DFT results

Compound  Space group  System  Theory  Remark  Result  expt.
trigonal ordered Ge<sub>0.125</sub>Si<sub>0.875</sub>C  #156  -  PBE  -  directionally averaged hole effective mass (harmonic mean) 0.624 mₑ  -
monoclinic ordered Zr<sub>0.75</sub>Hf<sub>0.25</sub>O<sub>2</sub>  #15  -  PBEsol  doubtful  directionally averaged hole effective mass (harmonic mean) 1.676 mₑ  -
monoclinic CdAl<sub>4</sub>O<sub>7</sub>  #15  under uniaxial strain of +1.2% in the [100] direction  PBEsol  doubtful  directionally averaged hole effective mass (harmonic mean) 1.470 mₑ  -
rock-salt LiCl  #225  (001) in-plane biaxial strain of +1%  r2SCAN  doubtful  directionally averaged hole effective mass (harmonic mean) 1.173 mₑ  -
Pb2TeS5  C2/c  -  PBE  -  directionally averaged hole effective mass (harmonic mean) 0.431 mₑ  -
orthorhombic ZrGeO<sub>4</sub>  #31  +3% biaxial strain in (100), no Poisson relaxation  LDA  -  directionally averaged hole effective mass (harmonic mean) 1.959 mₑ  -
rhombohedral KNaNb<sub>2</sub>O<sub>6</sub>  #160  -  PBE  doubtful  directionally averaged hole effective mass (harmonic mean) 1.658 mₑ  -
10H-SiC  #156  +3.6% [1-100] uniaxial strain, lateral dimensions fixed  r2SCAN  -  directionally averaged hole effective mass (harmonic mean) 0.546 mₑ; σ<sub>uniaxial</sub> (tensile > 0) 17.51 GPa  unstrained SiC (4H, P63mc): hole mass = 1 m_e (300 K)
ordered Sn<sub>0.5</sub>Ge<sub>0.5</sub>Se  -  isolated sheet, under an in-plane biaxial strain of +4.8%  PW91  -  directionally averaged hole effective mass (harmonic mean) 0.608 mₑ; strain energy E<sub>s</sub> 26.16 meV/atom; average in-plane stress (tensile positive) 1.641 N/m  -
Ga4AlAsPSb3  Cm  -1.5% uniaxial strain along [001]  PBE  doubtful: the gap is so narrow that the bands may be inverted  directionally averaged hole effective mass (harmonic mean) 0.069 mₑ  -
orthorhombic LuZrNO<sub>2</sub>  #51  -  r2SCAN  -  directionally averaged hole effective mass (harmonic mean) 0.535 mₑ  -
monoclinic ordered Mg<sub>0.25</sub>Zn<sub>0.75</sub>O  #6  +3% shear deformation between [100] and [001]  LDA  -  directionally averaged hole effective mass (harmonic mean) 0.609 mₑ; strain energy E<sub>s</sub> 1.253 meV/atom; τ 1.164 GPa  -
monoclinic Y<sub>5</sub>InN<sub>6</sub>  #12  -  LDA  -  directionally averaged hole effective mass (harmonic mean) 0.464 mₑ  -
rhombohedral Sc<sub>2</sub>GaAlO<sub>6</sub>  #146  -  PW91  -  directionally averaged hole effective mass (harmonic mean) 1.629 mₑ  -
tetragonal TlCuO  #95  -  PBEsol  -  directionally averaged hole effective mass (harmonic mean) 1.667 mₑ; elastic tensor component C<sub>11</sub> 52.98 GPa; elastic tensor component C<sub>12</sub> 49.40 GPa; elastic tensor component C<sub>13</sub> 43.57 GPa; elastic tensor component C<sub>33</sub> 40.33 GPa  -
trigonal HfSn<sub>3</sub>S<sub>2</sub>Se<sub>6</sub>  #156  (0001) in-plane biaxial strain of +1.6%  LDA  -  directionally averaged hole effective mass (harmonic mean) 0.505 mₑ; strain energy E<sub>s</sub> 4.767 meV/atom; average in-plane stress (tensile positive) 1.965 GPa  -
wurtzite CuCl  P63mc  +0.8% uniaxial strain along [1-100]  LDA  -  directionally averaged hole effective mass (harmonic mean) 0.690 mₑ  unstrained CuCl (F-43m): hole mass = 2 m_e (experimental value from a literature table)
hexagonal HfSiC<sub>2</sub>  #186  -  PBEsol  -  directionally averaged hole effective mass (harmonic mean) 0.383 mₑ  -
Cu3TeS3Cl  R3m  +1% biaxial strain in the (0001) plane  WC  doubtful  directionally averaged hole effective mass (harmonic mean) 0.830 mₑ  -
cubic P<sub>2</sub>O<sub>3</sub>  #227  -  r²SCAN+D3(BJ)  doubtful  directionally averaged hole effective mass (harmonic mean) 4.369 mₑ  -
monoclinic CdZn<sub>5</sub>S<sub>3</sub>Se<sub>3</sub>  #8  (001) in-plane biaxial strain of -0.5%  PBEsol  -  directionally averaged hole effective mass (harmonic mean) 0.323 mₑ; strain energy E<sub>s</sub> 0.423 meV/atom; average in-plane stress (tensile positive) -0.506 GPa  -
monoclinic Sn<sub>2</sub>Ge<sub>2</sub>SeTe<sub>3</sub>  #8  under uniaxial strain of -2% in the [001] direction  PBE  doubtful: the gap is so narrow that the bands may be inverted  directionally averaged hole effective mass (harmonic mean) 0.251 mₑ  -
CdI2-type HfS<sub>2</sub>  -  (0001) in-plane biaxial strain of -3%  PBE+D3(BJ)  -  directionally averaged hole effective mass (harmonic mean) 0.327 mₑ; strain energy E<sub>s</sub> 23.45 meV/atom; average in-plane stress (tensile positive) -5.724 GPa  -
ScIn2GaO6  R3  -  TPSS  -  directionally averaged hole effective mass (harmonic mean) 2.048 mₑ  -